With r²SCAN, we obtain for Ti10BSb6 [#162] a bulk modulus of 124 GPa.
Calculations on Hf7ThSc6N14 [#148] with r²SCAN yield a volume of 11.9 Å³ per atom.
With r²SCAN, we obtain for SiB2S [#122] a volume of 12.1 Å³ per atom.
With r²SCAN, we obtain for SnAl2CuSiAs5 [#1] a density of 4.64 g/cm³, an energy above competing phases of 20 meV/atom and a cohesive energy of 3.62 eV/atom.
Calculations on the (10-1) surface of Pt9Al [P-1] with r²SCAN yield a work function of 5.32 eV.
Calculations on the (211) surface of TiB [Pnma] with r²SCAN yield a surface energy of 3.01 J/m².
Calculations on Gd2Si2O7 (gadolinium pyrosilicate) [#92] (ion: Cu, by: interstitial, directions: 1) with r2SCAN (on a learned potential's structures, which DFT didn't relax again where its forces were small, with any size correction from that potential's own relaxations) yield a migration barrier for interstitial Cu along the easiest path of 1.24 eV.
With r²SCAN, we obtain for Fe4MnSi3 [#63] a volume of 11.7 Å³ per atom.
With r2SCAN+rVV10, we obtain for K2Ge2SiO7 [#113] a density of 3.41 g/cm³ and a cohesive energy of 5.13 eV/atom.
With r2SCAN+U, we obtain for Ba3CdFe4S8O32 [#1] (remark: the magnetic order is undecided) a magnetic moment of 0.17 μB per atom.
With HSEsol, we obtain for Sn8TlLi6Br24 [#5] a formation energy of -1.02 eV per atom.
Calculations on Al2Ca3As2Se2 [#166] with an optimally tuned hybrid (PBE-based, with a spin-orbit correction) yield a calculated excess of the least direct gap over the band gap, by the optimally tuned hybrid of 0.58 eV.
With r²SCAN, we obtain for MgCa4Te2Se3 [#44] a static permittivity that screens a point charge of 14.1.
Calculations on Rh5In4Li2NaF30 [#147] with r²SCAN yield a density of 4.98 g/cm³ and a cohesive energy of 3.96 eV/atom.
Calculations on the (0001) surface of Ni2GeSi3 [R-3m] (slab: large) with r²SCAN yield an adsorption energy of H by r2SCAN of -0.01 eV, an adsorption energy of CO by r2SCAN of -0.25 eV and an adsorption energy of H less that of CO by r2SCAN of 0.24 eV.
Calculations on a Be3CdS4(40-1) slab [#4] with r2SCAN+rVV10 yield a surface energy of 0.68 J/m².
With r2SCAN+rVV10, we obtain for Al2Te2Se [#9] a volume of 29.3 Å³ per atom.
With r²SCAN, we obtain for In3O4 [#227] an elongation of the equilibrium shape of 1, a flatness of the equilibrium shape of 1, a mean surface energy of the equilibrium shape of 0.41 J/m² and a formation energy of a 5 nm particle of -1.598 eV per atom.
In the lab, V2O5 (Pmmn) shows a bulk modulus of 50 GPa. Calculations on V2O5 [P4] with r²SCAN yield a bulk modulus of 30 GPa.
With r²SCAN, we obtain for ThAlLa2SrN3 [#107] a magnetic moment of 0.00 μB per atom.
With r2SCAN+rVV10, we obtain for a GaIn2LiAs2Te2(001) slab [#115] (against: TiO2) a semilocal ionisation energy of 4.02 eV and a semilocal electron affinity of 3.18 eV.
With r²SCAN, we obtain for ThTb6Se8 [#12] a density of 8.02 g/cm³, an energy above competing phases of 45 meV/atom and a states at Fermi level of 0.44 per eV per atom.
When PtS2 (P-3m1) is measured, the volume is 18.26 Å³/atom (diffraction). With HSE06+D3, we obtain for PtS2 (platinum disulfide) [#164] a volume of 17.1 Å³ per atom.
With PBEsol, we obtain for the (411) surface of Ti4Ge3 [I-43d] a surface energy of 2.02 J/m².
Calculations on NaGe10MoTe8Se4 [#156] with r2SCAN+rVV10 yield a formation energy of -0.15 eV per atom.
With r²SCAN, we obtain for Al2Ni3Ge [#164] a volume of 11.8 Å³ per atom.
Calculations on CuRh2Fe [#225] with r²SCAN yield a volume of 13.0 Å³ per atom.
With revTPSS, we obtain for AuPtTi3C2 [#10] a magnetic moment of 0.00 μB per atom.
With r²SCAN, we obtain for Hf2GaGe [Pmma] a formation energy of -0.66 eV per atom.
Calculations on PtCo3C [#221] with r²SCAN yield a formation energy of 0.14 eV per atom.
Calculations on Ho2Sn2O7 (holmium stannate) [#227] with r2SCAN+rVV10 yield a volume of 12.5 Å³ per atom.
Calculations on GaZn2Pt [#123] with r2SCAN+rVV10 yield a magnetic moment of 0.00 μB per atom.